Computed values

BEEF-vdW gives In2Au2Sb in P3m1, #156 an E_f of 0.0 eV per atom.
optB88-vdW gives Al3In3N2As4 in P3m1, #156 an E_f of -0.2 eV per atom.
RPA@r2SCAN predicts that Heusler Pd2YSb has an E_f of -0.9 eV per atom.
PBEsol gives CuRh2Zr in I4/mmm, #139 an E_f of -0.5 eV per atom.
LDA gives InCoRe in I4mm, #107 an E_f of 0.2 eV per atom.
r2SCAN predicts that MgCd4Zn3Se8 in P3m1 has an E_f of -0.9 eV per atom.
optPBE-vdW gives VTiN2 in R-3m, #166 an E_f of -1.5 eV per atom.
r2SCAN gives CoPt in P-3m1 an E_f of -0.1 eV per atom. In the lab, CoPt (P4/mmm) shows a formation enthalpy of -25 kJ/mol (thermochemical compilation).
PBEsol gives Al4Pd3AgCa2 in P-4m2, #115 an E_f of -0.6 eV per atom.
HSE06 gives Al5Rh2Ta in I4/mmm, #139 an E_f of -0.8 eV per atom.
TPSS gives CoNiAs in P-62m (remark: doubtful: it includes the strain energy of another functional's geometry) an E_f of -0.2 eV per atom.
r2SCAN+rVV10 gives MoSnSe4 in P2/m, #10 (remark: doubtful: it includes the strain energy of another functional's geometry) an E_f of -0.4 eV per atom.
HSE06 predicts that In2Sc2La2O in I4/mmm, #139 has an E_f of -1.3 eV per atom.
r2SCAN predicts that CdPb4Se5 in Immm, #71 has an E_f of -0.7 eV per atom.
RPA@r2SCAN gives Pt2SeS in P4/mmm, #123 an E_f of 0.0 eV per atom.
PBEsol predicts that V2CrMn3 in R-3m has an E_f of -0.1 eV per atom.